We ran DFT-LDA on PbTl2GeBr6 (#146) and found that its calculated E_g is 2.06 eV.
We ran MACE-MPA-0 (machine-learned potential) on BaSrGe2O6 (Fm-3m) and found that its G_H is 111.4 GPa, its E_VRH is 271.9 GPa, its Hill-averaged Poisson ratio is 0.221, its polycrystalline longitudinal sound velocity is 6.953 km/s, its transverse elastic wave velocity in the polycrystal is 4.162 km/s and its elastic Debye temperature θ_D is 598.2 K.
When ilmenite nickel titanate (#148) (under uniaxial strain of -1.5% in the [0001] direction) is calculated with HSE06 hybrid DFT (remark: not the ground state; without LO-TO splitting), the highest-frequency Γ mode without LO–TO splitting is 725 cm-1. Measurements on unstrained NiTiO3 (R-3) find a highest zone-centre phonon of 705 cm⁻¹ (powder, Raman spectroscopy).
We ran HSE06+D3(BJ) on BiCdSbF8 (#8) and found that its atomic volume is 15.5 A^3/atom.
When wurtzite AlN (P63mc) (-3.6% biaxial strain in the (10-10) plane) is calculated with DFT (PBEsol), the strain energy is 34.64 meV atom⁻¹ and the average in-plane stress (σ_xx + σ_yy)/2 (tensile > 0) is -14.90 GPa.
We ran HSE06+BSE on Sr2TaNbO7 (Cm) and found that its exciton binding energy (lowest direct state) is 1.792 eV, its energy of the first bright exciton is 4.296 eV and its real part of the complex refractive index at 589 nm with excitonic effects is 1.914.
When cubic boron arsenide (#216) (uniaxial ε_[110] = +1.6%, ε_⊥ = 0) is calculated with DFT-LDA, the strain energy is 3.403 meV atom⁻¹ and the tension-positive uniaxial stress is 5.174 GPa.
When ZnHg2MgTe4 (#156) is calculated with DFT-LDA, the heat of formation is -0.35 eV/atom.
When ZrTi2S4Se2 (#156) is calculated with r2SCAN+D3(BJ), the mass density is 4.117 g cm⁻³, the mean nearest-neighbour distance is 2.497 Å, the cell parameter a is 3.544 Å, the length of lattice vector c is 17.55 Å and the mean Ti-site bond distance (CN = 6) is 2.474 Å.
We ran ωB97X on Al3GaN4 (#115) (-1% (100) biaxial strain) and found that its calculated lowest direct band-gap energy E_dir is 9.699 eV. Experimentally, Al3GaN4 (alloy, P63mc) has a band gap of 5.2 eV (film, doped, 295 K, photoluminescence).
We ran DFT-LDA on WIn2Ba3O9 (#164) (remark: doubtful: it includes the strain energy of another functional's geometry) and found that its heat of formation is -2.73 eV/atom.
When Al2GaInSbAs3 (#8) is calculated with r2SCAN meta-GGA, the mass density is 4.730 g cm⁻³, the mean nearest-neighbour distance is 2.502 Å, the cell parameter a is 13.76 Å, the lattice parameter b is 4.175 Å, the length of lattice vector c is 7.258 Å and the conventional unit cell angle β is 99.95 degrees.
We ran HSE06 hybrid DFT on In3ZnAg4La2 (#38) (sheared by +6.75% between the [100] and [010] axes) and found that its calculated E_g is 0.00 eV.
When Y2Ba2O5 (#12) (under uniaxial strain of -3% in the [100] direction) is calculated with r2SCAN meta-GGA, the total (electronic + ionic) dielectric constant is 16.2.
We ran DFT (PBEsol) on Cu2YLaO2Te2 (#99) (remark: doubtful) and found that its electron band mass is 1.32 m₀.
We ran PET-OMat-S+D3(BJ) (machine-learned potential) on Al3Ga5TeSe7 (#156) and found that its lowest ω_opt(Γ) (< 0 if imaginary) is 11.45 cm-1.